Calculations on NaCaAsO4 in Pnma with GGA-PBE yield a volume of 15 Å³/atom. Experimentally, it has a volume of 14.32 Å³/atom (173 K, diffraction). Calculations on MnCoNi2 in Pmmm (-1% [100] uniaxial strain) with MEAM (force field) yield a volume of 11 Å³/atom. Calculations on Lu12Fe2Pb3 in I4/mmm with GGA-PBE yield a volume of 26 Å³/atom. Calculations on TiO2 in P6222 with r²SCAN yield a volume of 20 Å³/atom. Measurements on TiO2 (P42/mnm) find a volume of 10.40 Å³/atom (diffraction). With GGA-PBE, we obtain for ScHF in F-43m a volume of 11 Å³/atom. With rev-vdW-DF2, we obtain for BePbSSe in P3m1 a volume of 24 Å³/atom. Calculations on ordered Sc0.8In0.2N in R-3m (-1% (0001) biaxial strain) with GGA-PBE yield a volume of 12 Å³/atom. Calculations on CoGe2 in Cmce (+0.5% (001) biaxial strain) with GGA-PBEsol yield a volume of 14 Å³/atom.